First-principles data

r2SCAN+D3(BJ) predicts that phenanthrene (C<sub>14</sub>H<sub>10</sub>) (at 3 gigapascals) has a hole mass (harmonic mean over directions) of 1.607 m_e.

DFT-LDA predicts that rhombohedral MoS<sub>2</sub> (shear strain of +1.5% between the [1-100] and [0001] directions) has a hole mass (harmonic mean over directions) of 0.648 m_e, an energy relative to the unstrained cell of 0.329 meV/atom and a shear stress of 0.426 GPa. In the lab, unstrained MoS2 (2H, P63/mmc) shows a hole mass of 0.8 m_e (in the basal plane, 20 K, ARPES).

rVV10 predicts that triclinic C<sub>4</sub>H<sub>12</sub>Br<sub>6</sub>O<sub>4</sub>Ta<sub>2</sub> in No. 2 (at 0.5 gigapascals) (remark: doubtful) has a hole mass (harmonic mean over directions) of 3.946 m_e.

r2SCAN+D3(BJ) predicts that LiH3O2 in C2/m (remark: doubtful) has a hole mass (harmonic mean over directions) of 3.185 m_e.

DFT-LDA predicts that orthorhombic GaBN<sub>2</sub> in No. 39 (at 1 gigapascals) has a hole mass (harmonic mean over directions) of 1.142 m_e.

TPSS predicts that tetragonal Pb<sub>2</sub>TiSiO<sub>6</sub> in No. 123 has a hole mass (harmonic mean over directions) of 0.388 m_e.

DFT (PBEsol) predicts that orthorhombic ZnPb<sub>4</sub>SeTe<sub>4</sub> in No. 44 (remark: doubtful: the gap is so narrow that the bands may be inverted) has a hole mass (harmonic mean over directions) of 0.458 m_e.

AK13 gives orthorhombic Rb<sub>2</sub>PbSe<sub>2</sub> in No. 72 (in the unit cell of Rb<sub>2</sub>PbTe<sub>2</sub>) (remark: doubtful) a hole mass (harmonic mean over directions) of 6.332 m_e.

r2SCAN meta-GGA gives monoclinic Ba<sub>2</sub>GeSe<sub>4</sub> in No. 11 a hole mass (harmonic mean over directions) of 0.488 m_e.

vdW-DF-cx predicts that monoclinic SnAsS<sub>3</sub> in No. 12 (remark: doubtful) has a hole mass (harmonic mean over directions) of 0.617 m_e.

HLE16 predicts that Rb2SCl4Br2 in I4/mmm has a hole mass (harmonic mean over directions) of 2.373 m_e.

DFT (PBEsol) predicts that triclinic Mg<sub>4</sub>Sn<sub>3</sub>GeAs<sub>8</sub> in No. 1 (uniaxially strained by -1% along [001]) has a hole mass (harmonic mean over directions) of 0.183 m_e, an energy relative to the unstrained cell of 0.525 meV/atom and a uniaxial stress, positive in tension of -0.578 GPa.

r2SCAN+D3(BJ) gives monoclinic C<sub>4</sub>H<sub>4</sub>As<sub>8</sub> in No. 14 a hole mass (harmonic mean over directions) of 0.892 m_e.

r2SCAN meta-GGA gives rhombohedral SrGeS<sub>2</sub>O<sub>8</sub> in No. 166 a hole mass (harmonic mean over directions) of 1.611 m_e.

r2SCAN+D3(BJ) gives Mg3Sn2ZnO6 in P4mm (at 1.5 GPa) a hole mass (harmonic mean over directions) of 1.835 m_e.

DFT (PBEsol) gives tetragonal LiAgAlInS<sub>4</sub> in No. 82 (remark: doubtful) a hole mass (harmonic mean over directions) of 0.810 m_e.